First-principles data

According to PBEsol, HfSiC2 (#156) (uniaxial strain ε = +1% along [0001]) has a cell volume per atom of 13 Å^3/atom.
According to SevenNet-0 (machine-learned potential), Al8AsP3Sb4 (R3m) (+1% uniaxial strain along [11-20]) has a cell volume per atom of 25 Å^3/atom.
In the lab, GaTe (C2/m) shows a volume of 29.94 Å³/atom (diffraction). According to PBE+D3(BJ), GaTe (gallium monotelluride) (#186) has a cell volume per atom of 30 Å^3/atom.
According to PBE, PdPtCo2O4 (#10) ((010) plane strained biaxially by +2.25%) has a cell volume per atom of 11 Å^3/atom.
In the lab, unstrained LiMn4O8 (P213) shows a volume of 10.42 Å³/atom (293 K, diffraction). At the PBEsol level, LiMn4O8 (#166) (uniaxial strain ε = +2% along [0001]) shows a cell volume per atom of 11 Å^3/atom.
At the GFN1-xTB (tight binding) level, HfTi3O8 (P-4m2) (+1% biaxial strain in the (100) plane) shows a cell volume per atom of 11 Å^3/atom.
According to PET-OMat-S (machine-learned potential), ScInMg2Al2O8 (Pm) (at 3 GPa) has a cell volume per atom of 11 Å^3/atom.
According to PBEsol, Bi3N5 (Imm2) has a cell volume per atom of 15 Å^3/atom.
According to PBEsol, FeNiP2Br2 (Pm) (-2.4% biaxial strain in the (001) plane) has a cell volume per atom of 16 Å^3/atom.
At the PBEsol level, Co3Fe (C2/m) (+1.2% biaxial strain in the (001) plane) shows a cell volume per atom of 11 Å^3/atom.
According to SevenNet-0 (machine-learned potential), ordered Mg0.5Zn2.5Sb2 (#111) (at p = 4.5 GPa) has a cell volume per atom of 24 Å^3/atom.
Measurements on SiC (R3m) find a volume of 10.33 Å³/atom (diffraction). According to PBE, rock-salt carborundum has a cell volume per atom of 8 Å^3/atom.
At the SCAN level, Sn2GeC (#25) shows a cell volume per atom of 22 Å^3/atom.
At the MACE-MPA-0 (machine-learned potential) level, Mn2CoAgSb2 (#160) (uniaxial strain ε = -1% along [11-20]) shows a cell volume per atom of 19 Å^3/atom.
Measurements on SnO (P4/nmm) find a volume of 17.48 Å³/atom (diffraction). At the PET-OMat-S+D3(BJ) (machine-learned potential) level, SnO (tin(II) oxide) (#31) shows a cell volume per atom of 18 Å^3/atom.
According to PBE, KMo2AgC2 (#187) (uniaxial strain ε = +1.5% along [0001]) has a cell volume per atom of 16 Å^3/atom.